Simulation summary

formula	symmetry	system	method	result	lab value
chalcopyrite zinc germanium arsenide	-	ε$_{biax}$ = +1.2% in the (001) plane	Hartree-Fock	mean atomic volume 24.4 Å³/atom	unstrained ZnGeAs2 (I-42d): volume 22.40 Å³/atom (diffraction)
YGaH6	R-3m	+1% biaxial strain in the (0001) plane	LDA	DOS near E$_{F}$ (about ±0.2 eV) 0.103 states/eV per atom	-